According to r²SCAN, rutile SnO2 in P42/mnm has a mean atomic volume of 12.1 Å³ per atom. Experimentally, it has a volume of 11.91 Å³/atom (diffraction).